crystal	space group	system	method	result	experiment
pyrite-type NiAs2	Pa-3	-	PBE	volume 16.2 Å³ per atom	volume 16.01 Å³/atom (diffraction)
Rb3Au3As2	R-3m	-	r2SCAN+rVV10	volume 29.2 Å³ per atom	-
BeCu2SiTe4	I-4	-	r2SCAN+rVV10	formation energy -0.19 eV per atom	-
Be4MnNi3	R-3m	-	r2SCAN+rVV10	magnetic moment 0.00 μB per atom	-
FeH3O3	Cc	-	r2SCAN+U+rVV10	magnetic moment 0.00 μB per atom	-
MnO3Se	Pnma	-	r2SCAN	largest altermagnetic splitting 0.04 eV; mean altermagnetic splitting 0.009 eV; lead of the best altermagnetic order over the best other 4.5 meV per magnetic atom	-
Cl4Ta	C2/m	-	HSE06	calculated band gap 2.11 eV	-
Ca(OH)Br	P63mc	-	G₀W₀@r2SCAN, before the exciton	calculated band gap by G0W0, before the exciton 7.28 eV	-
NaLiGeO3	Cc	-	r2SCAN	density 3.46 g/cm³; energy above competing phases 8 meV/atom; cohesive energy 4.54 eV/atom	-
AlNiPu	P-62m	-	r2SCAN	magnetic moment 0.00 μB per atom	-
As3La3Sb2Ta	P6_3/mcm	-	r2SCAN	volume 26.0 Å³ per atom	-
LaPt3Ge2	P6/mmm	-	r2SCAN	volume 18.8 Å³ per atom	-
BaO6PoTe	P-6c2	-	r2SCAN	volume 17.2 Å³ per atom	-
BaThO3	Pnma	-	r2SCAN	density 7.58 g/cm³; energy above competing phases 10 meV/atom; cohesive energy 6.93 eV/atom	BaThO3 (phase not stated): density 7.66 g/cm³
LiP2Sn2	P-3m1	-	r2SCAN	magnetic moment 0.00 μB per atom	-
Al3Ge2NiY3	P-62m	-	r2SCAN	magnetic moment 0.00 μB per atom	-
Au3Ni2O10Rb5	P1	-	r2SCAN+U	formation energy -1.03 eV per atom	-
spinel Ag2O4W	-	-	r2SCAN+U	density 7.53 g/cm³; energy above competing phases 22 meV/atom	Ag2O4W (high-temperature, Pnn2): density 7.88 g/cm³
Sr10Cu2S7	P-3m1	no spin	r2SCAN	density 3.59 g/cm³; cohesive energy 4.26 eV/atom; states at Fermi level 0.195 per eV per atom	-
CMn2O6Se	Pmn2_1	-	r2SCAN+U	magnetic moment 0.00 μB per atom	-
RbOH·H2O	Cm	-	r2SCAN+D3	calculated band gap 5.03 eV	-
HfLiSe2	R-3m	-	r2SCAN	density 7.19 g/cm³; energy above competing phases 22 meV/atom; cohesive energy 4.70 eV/atom; states at Fermi level 0.34 per eV per atom	-
Cs2K2Ni3F10	I4/mmm	-	r2SCAN+U	formation energy -2.69 eV per atom	-
Nb3Ni2Si3	Cmcm	without spin polarization	PBE	formation energy -0.72 eV per atom	-
CuFePd2	I4/mmm	-	r2SCAN	largest atomic moment 3.46 μB; magnetisation 0.86 T; size of the spin polarisation at Fermi level 46 %; lead of parallel spins over the best other order 83 meV per magnetic atom	-
BiScO2Br2	P4mm	-	r2SCAN+rVV10	volume 19.6 Å³ per atom	-
CrLi2O8V3	C2/m	-	r2SCAN+U	volume 10.1 Å³ per atom	-
I2Si	P-1	-	rev-vdW-DF2	formation energy -0.07 eV per atom	-
CoFeLu	Imma	transition: Curie	r2SCAN linear response	Curie-Weiss temperature by linear response 1630 K; magnon bandwidth by linear response 959 meV; spin-wave stiffness by linear response 819 meV Å²	-
AgCsO	I4/mmm	-	HSE06	calculated least direct gap 2.76 eV	-
CeCrO6Os	P312	-	r2SCANh	magnetic moment 0.00 μB per atom	-
CsCl-type HfNi	-	-	PBE	magnetic moment 0.00 μB per atom	-